Simulation summary

According to r²SCAN, zinc blende gallium phosphide [F-43m] has a volume per atom of 20.2 Å3/atom. Experimentally, GaP (F-43m) has a volume of 20.24 Å³/atom (diffraction).
At the r2SCAN+rVV10 level, Ag3Sn3Ge2P6 [I-43m] shows a volume per atom of 22.0 Å3/atom.
According to r²SCAN, Cm2Fe3Ge [R-3m] has a volume per atom of 17.4 Å3/atom.
At the r²SCAN level, Al1 Fe1 Ru1 V1 [F-43m] shows a volume per atom of 12.4 Å3/atom.
According to r2SCAN+rVV10, Au3 K1 Si2 Sn1 Te6 [R3] has a volume per atom of 32.1 Å3/atom.
According to r²SCAN, Ga2 O10 Pd7 [Imm2] (ISPIN = 1) has a volume per atom of 12.0 Å3/atom.
At the r²SCAN level, Ba1 C4 Sr1 [Cmmm] shows a volume per atom of 21.6 Å3/atom.
According to r²SCAN, OsTc7N4 [P63/mmc] has a volume per atom of 11.1 Å3/atom.